crystal, space group, case, expt., functional, volume [A^3/atom]
D019 WIr3, P63/mmc, -, volume = 14.35 Å³/atom (diffraction), optB86b-vdW, 14.6
GaTa, Cmcm, -, -, DFT (PBEsol), 16.0
Al2TaC3, P-3m1, -, -, DFT (PBEsol), 10.2
SnIn2CdO6, R-3, -, -, DFT (PBEsol), 13.5
RhGeO4, Cmmm, -1% [010] uniaxial strain, -, vdW-DF3-opt1, 9.9
YInSc2N4, P4mm, -, -, DFT (PBEsol), 12.4
TiAu4, I4/m, -, -, HISS+SOC, 16.6
GaRuSr2, R3m, -, -, DFT (LDA), 30.5
Mo2NbZrN4, Pmm2, -, -, PET-OMat-S (machine-learned potential), 10.7
Co2PtFe3, Cmmm, -, -, DFT (PBEsol), 11.7
La2TaNb3Ru6, I4mm, -, -, PET-OMat-S (machine-learned potential), 18.3
AlInMg5, P4/mmm, -, -, r2SCAN+D3(BJ), 22.7
PbZn3S2Te2, R3m, -, -, DFT (PBEsol), 26.0
ordered Zn0.5Hg0.5Te, P3m1, (11-20) plane strained biaxially by +1.5%, -, Stillinger-Weber (force field), 31.4
ordered AlAs0.25Sb0.75, P3m1, -, -, DFT (r2SCAN), 27.8
BaCO3, C2/m, -, BaCO3 (Pnma): volume = 15.19 Å³/atom (diffraction), hybrid DFT (HSE06), 15.8
Hf4CN3, Pmmm, -, -, optB88-vdW, 11.9
HfZn2O4, C2/m, (010) plane strained biaxially by +0.5%, -, DFT (PBEsol), 12.8
Nb6WPt, I4/mmm, -, -, MACE-MPA-0 (machine-learned potential), 17.5
ordered W0.5Mo0.5N, P3m1, -, -, MS-PBEl, 11.7
YInSc4N6, C2/m, -, -, r2SCAN+D3(BJ)+SOC, 12.0
ZnBeSe2, Pmc21, -, -, DFT (PBEsol), 19.5
BaAs, P-6m2, -, -, r2SCAN+D3(BJ), 35.8
Ni4CaO8, R-3m, (0001) plane strained biaxially by +1%, -, DFT (PBEsol), 11.8